Simulation summary

DFT-PBEsol predicts that Cs2AgRhF6 (space group Fm-3m) has a computed smallest direct gap of 1.234 eV.

DFT-HSE06 gives Ir2O3 (space group R-3c) a computed smallest direct gap of 2.804 eV and a hole mass (harmonic mean over directions) of 3.656 m_e.

DFT-r2SCAN gives orthorhombic ordered Ge0.125Si0.875 (space group Pmm2) (+2% strain applied along the [001] axis) an energy relative to the unstrained cell of 3.328 meV/atom and a uniaxial stress, positive in tension of 2.680 GPa.

DFT-PBEsol gives tetragonal ordered Ta0.5Nb0.5Co3 (space group P4/mmm) a formation energy of -0.2 eV per atom.

HSEsol gives TiAu5 (space group Cmmm) a volume of 17 Å³ per atom.

PET-OMat-S (machine-learned potential) predicts that InAlB2P4 (space group Pmm2) (at 5 GPa) has a lowest optical phonon at the zone centre (negative if imaginary) of 77.55 cm⁻¹.

DFT-PBEsol predicts that tetragonal LaCrO4 (space group I4_1/a) has a volume of 13 Å³ per atom.

DFT-PBEsol predicts that monoclinic CdZn3S2Se2 (space group Pm) has a computed smallest direct gap of 1.304 eV.

DFT-r2SCAN gives cubic LiZnP (space group F-43m) a volume of 15 Å³ per atom. As measured, it has a volume of 16.08 Å³/atom (diffraction).

vdW-DF3-opt2 gives cubic KBaHgSb (space group F-43m) a volume of 35 Å³ per atom.

r2SCAN+SOC gives rhombohedral Na4BaP2 (space group R-3m) a formation energy of -0.7 eV per atom.

PET-OMat-S (machine-learned potential) gives orthorhombic LiNi2AsP (space group Cmcm) a shear modulus (Hill average) of 25.51 GPa, a Young's modulus (Hill average) of 70.45 GPa, a highest zone-centre vibration of the computed cell of 375.3 cm⁻¹, an energy of mixing from LiNi2P2 and LiNi2As2 in the I4/mmm structure of 5.715 meV/atom, a Poisson's ratio (Hill average) of 0.381 and a longitudinal speed of sound in a polycrystal of 4.975 km/s.

SevenNet-l3i5 (machine-learned potential) predicts that tetragonal BaMgAl3 (space group I-4m2) (+1% strain applied along the [100] axis) has a lowest optical phonon at the zone centre (negative if imaginary) of 83.85 cm⁻¹.

BEEF-vdW gives rhombohedral Mg3Hg2SSe4 (space group R3m) (remark: doubtful: the gap is so narrow that the bands may be inverted) an electron effective mass of 0.06 electron masses.

mBEEF predicts that rhombohedral KRuSe2 (space group R3m) has a density of states within about 0.2 eV of the Fermi level of 0.905 states/eV per atom and a mean Fermi velocity of 1.931 10⁵ m/s.

SCAN+rVV10 predicts that rhombohedral CaCd2ZnS4 (space group R3m) (remark: doubtful: the cell isn't fully relaxed) has a formation energy of -1.1 eV per atom.